DFT results

osbornite (TiN), (110) surface, 9.0 Å film by DFT (PBEsol) -> E_vac − EF 3.2 eV; vs measured: TiN (Fm-3m): work function = 4.7 eV
L10 PdFe, (110) surface, 7.6 Å film by DFT (PBEsol) -> E_vac − EF 4.7 eV
Al5In2 (space group No. 166), (11-20) surface, 4.6 Å film by DFT (PBE) -> E_vac − EF 4.1 eV
epsilon-Ag3Sn (space group Pmmn), (100) surface, 4.8 Å film by DFT-LDA -> E_vac − EF 4.7 eV
NiAl, (001) film, about 10 Å thick (on the ordered crystal's own axes), with Sn for the outermost Al by DFT-LDA -> E_vac − EF 4.4 eV
SnNiCu2 (space group No. 63), (001) surface, 8.7 Å film by r2SCAN meta-GGA -> E_vac − EF 4.7 eV
SnSb (space group I-4m2), (100) surface, 14.9 Å film by r2SCAN meta-GGA -> E_vac − EF 4.3 eV
CrLi2O3 (space group No. 9), (010) surface, 12.7 Å film by DFT-LDA -> E_vac − EF 5.0 eV
LiSr2Ge3 (space group Pnnm), (010) surface, 11.7 Å film by r2SCAN meta-GGA -> E_vac − EF 2.4 eV
CdGeSe2 (space group No. 160), two-dimensional crystal, 4 layers by rev-vdW-DF2 (remark: doubtful) -> E_vac − EF 6.2 eV
B1 InN, (001) surface, 14.1 Å film by DFT (PBE) -> E_vac − EF 4.3 eV
NiZr2P (space group No. 11), (010) surface, 3.6 Å film by DFT-LDA -> E_vac − EF 3.8 eV
TaTiGe2Si2 (space group No. 5), (100) surface, 8.5 Å film by r2SCAN meta-GGA -> E_vac − EF 4.3 eV
TaNiAl2 (space group I-4m2), (100) surface, 3.7 Å film by DFT (PBE) -> E_vac − EF 4.1 eV
HfZrN2 (space group P-6m2), (11-20) surface, 4.8 Å film by DFT (PBE) -> E_vac − EF 3.7 eV
ordered Hf0.5Ti0.5C (space group No. 123), (110) surface, 4.5 Å film by DFT (PBEsol) -> E_vac − EF 3.5 eV
rock-salt TiC, (110) surface, 4.6 Å film by DFT (PBEsol) -> E_vac − EF 4.1 eV; vs measured: work function = 3.7 eV ((110) face)
D022-Ga3Ti, (100) surface, 9.5 Å film by DFT (PBE) -> E_vac − EF 4.4 eV
TiMoN (space group I41md), (110) surface, 7.4 Å film by SCAN -> E_vac − EF 3.5 eV
TiWTeSe3, two-dimensional crystal by DFT (PBEsol) (remark: doubtful) -> E_vac − EF 5.2 eV
L10 PtNi (space group No. 123), (101) surface, 8.7 Å film by r2SCAN meta-GGA (remark: doubtful) -> E_vac − EF 5.0 eV
tetragonal LaC2, (110) surface, 11.2 Å film by DFT (PBE) -> E_vac − EF 2.4 eV
PdNiSi2 (space group Pmn21), (010) surface, 10.9 Å film by DFT-LDA -> E_vac − EF 4.8 eV
NiCoGe2 (space group No. 26), (010) surface, 5.9 Å film by DFT (PBEsol) -> E_vac − EF 4.4 eV
IrAuIn4 (space group R-3m), (11-20) surface, 9.2 Å film by DFT (PBE) -> E_vac − EF 4.3 eV
pyrite-type PdSe2, (100) surface, 9.3 Å film by DFT (PBE) -> E_vac − EF 4.8 eV; vs measured: PdSe2 (puckered pentagonal layered, Pbca): work function = 4.88 eV (film, 20 layers, Kelvin probe force microscopy)
Y2Ca2CAs2 (space group No. 187), (11-20) surface, 10.4 Å film by DFT (PBEsol) -> E_vac − EF 3.2 eV
CuY (space group No. 221), (110) surface, 12.1 Å film by DFT (PBE) -> E_vac − EF 3.2 eV
HfIn (space group Pnma), (010) surface, 4.1 Å film by DFT (PBE) (remark: doubtful) -> E_vac − EF 4.0 eV
IrGe (space group No. 62), (001) surface, 12.5 Å film by DFT (PBEsol) -> E_vac − EF 4.7 eV
Ca, (110) film, about 14 Å thick by DFT (PBEsol) -> E_vac − EF 2.8 eV
NiPtSi2 (space group No. 31), (100) surface, 6.9 Å film by DFT-LDA -> E_vac − EF 5.1 eV